{"formula": "Ru4Co2PdNi", "sg": "Amm2", "xc": "r2SCAN meta-GGA", "compression modulus [GPa]": 249}
{"formula": "NdBiTe", "sg": "P4/nmm", "xc": "PET-OMat-S (machine-learned potential)", "compression modulus [GPa]": 49}
{"formula": "Sc4As3S", "sg": "Cmmm", "xc": "GGA-PBEsol", "compression modulus [GPa]": 96}
{"formula": "mu-Ta7Ni6", "xc": "EAM (force field)", "compression modulus [GPa]": 150}
{"formula": "Co7Ge", "sg": "Pmm2", "xc": "MACE-MPA-0 (machine-learned potential)", "compression modulus [GPa]": 188}
{"formula": "SnGe3C", "sg": "Imm2", "xc": "MACE-MPA-0 (machine-learned potential)", "compression modulus [GPa]": 67}
{"formula": "Ba3Li3CdAu4", "sg": "Cm", "xc": "PET-MAD-S 1.6 (machine-learned potential)", "compression modulus [GPa]": 36}
{"formula": "InAlB2As4", "sg": "I-42m", "xc": "GGA-PBEsol", "compression modulus [GPa]": 89}
{"formula": "Ir3Rh3Pt2Al8", "sg": "C2/m", "xc": "PET-MAD-S 1.6 (machine-learned potential)", "remark": "doubtful: it relaxed to a cell whose proportions differ from the given one's by over 8%", "compression modulus [GPa]": 180}
{"formula": "Ge9C", "sg": "I-4", "xc": "GFN1-xTB (tight binding)", "compression modulus [GPa]": 80}
{"formula": "Fe7Ni2", "sg": "P-3m1", "xc": "EAM (force field)", "compression modulus [GPa]": 160}
{"formula": "BeMnO2", "sg": "I-42d", "case": "in the unit cell of BeMgO2", "xc": "GGA-PBEsol", "compression modulus [GPa]": 201}
{"formula": "Hf4RuRh", "sg": "P4/mmm", "xc": "PET-OMat-S (machine-learned potential)", "compression modulus [GPa]": 150}
{"formula": "SiGe11", "sg": "C222", "xc": "SevenNet-0 (machine-learned potential)", "compression modulus [GPa]": 48}
{"formula": "TaW6Nb", "sg": "P4/mmm", "xc": "r2SCAN meta-GGA", "compression modulus [GPa]": 287}
{"formula": "Co2Si", "sg": "Fm-3m", "xc": "GGA-PBEsol", "compression modulus [GPa]": 205}
{"formula": "CdAt2", "sg": "I-42d", "xc": "r2SCAN meta-GGA", "compression modulus [GPa]": 8}
{"formula": "Sc3Sn", "sg": "Pm-3m", "xc": "HSEsol", "compression modulus [GPa]": 74}
{"formula": "Lu4AsP3", "sg": "Pm-3m", "xc": "r2SCAN meta-GGA", "compression modulus [GPa]": 92}
{"formula": "RbLiAg2Se2", "sg": "C2/m", "xc": "GGA-PBEsol", "compression modulus [GPa]": 11}
{"formula": "HfNb2MoAs4", "sg": "Pmm2", "xc": "PET-OMAD-S (machine-learned potential)", "compression modulus [GPa]": 153}
{"formula": "Be2Mg3Se2Te3", "sg": "R3m", "xc": "PET-OMat-S (machine-learned potential)", "compression modulus [GPa]": 43}
{"formula": "Na2O", "sg": "P42/mnm", "measured": "Na2O (Fm-3m): bulk modulus = 55.6 GPa (synchrotron powder X-ray diffraction in a diamond anvil cell)", "xc": "MACE-MPA-0 (machine-learned potential)", "compression modulus [GPa]": 32}
{"formula": "Cu7Ni", "sg": "Fm-3m", "xc": "EAM (force field)", "compression modulus [GPa]": 137}
{"formula": "CrPt2Cu", "sg": "P4/mmm", "xc": "r2SCAN meta-GGA", "compression modulus [GPa]": 204}
{"formula": "Ga5AlP4Sb2", "sg": "P3m1", "xc": "PET-OMAD-S (machine-learned potential)", "compression modulus [GPa]": 65}
{"formula": "Pd2Pb3", "sg": "P63/mmc", "xc": "GGA-PBEsol", "compression modulus [GPa]": 83}
{"formula": "CsZnBi", "sg": "P4/nmm", "xc": "PET-MAD-S 1.6 (machine-learned potential)", "compression modulus [GPa]": 15}
{"formula": "Ga4SbAs3", "sg": "P63mc", "xc": "GGA-PBEsol", "compression modulus [GPa]": 63}
{"formula": "LaGeTe3", "sg": "P-31m", "xc": "MACE-MPA-0+D3(BJ) (machine-learned potential)", "compression modulus [GPa]": 28}
{"formula": "YSi3", "sg": "Pm-3m", "xc": "r2SCAN meta-GGA", "compression modulus [GPa]": 85}
{"formula": "Sn2GeSiO8", "sg": "I-4", "xc": "SevenNet-0 (machine-learned potential)", "compression modulus [GPa]": 180}